Q: What does LDA give for tetragonal Ir4Mg2SrSi4 (I-42m) (ε_[100] = -3%, uniaxial)?
A: The density of states within about 0.4 eV of the Fermi level is 0.385 states/eV per atom.

Experimentally, unstrained KTaO3 (Pm-3m) has a volume of 12.69 Å³/atom (298 K, diffraction).
Task: estimate the PBEsol result for cubic potassium tantalate (Pm-3m) (biaxial ε∥ = -0.5%, (110) plane).
Answer: volume 12.6 Å³ per atom

Task: estimate the PET-OMat-S (machine-learned potential) result for monoclinic Hf3Cd2O8 (C2/m).
Answer: bulk modulus 115 GPa

Task: estimate the OFR2 result for orthorhombic MnAg2BaS4 (I222) (sheared by +2.25% between the [001] and [100] axes).
Answer: density of states within about 0.2 eV of the Fermi level 0.367 states/eV per atom, spin polarisation near the Fermi level 83.40 % and largest spin moment on one atom 2.995 μB

Q: What does OFR2 give for RbTiBr3 (P63/mmc) (-1.6% biaxial strain in the (11-20) plane)?
A: The density of states within about 0.2 eV of the Fermi level is 0.467 states/eV per atom.

Task: estimate the HSE06 result for Si6CSn4Ge (P1) (at 2 GPa).
Answer: computed band gap 0.37 eV

Task: estimate the PET-MAD-S 1.6+D3(BJ) (machine-learned potential) result for ZrSPo (Pnma) (remark: without LO-TO splitting).
Answer: highest zone-center phonon frequency 321 cm⁻¹

Q: What does LDA give for Ce3LuTe2SeS (Pm) (remark: doubtful: it includes the strain energy of another functional's geometry)?
A: The formation energy is -1.60 eV per atom.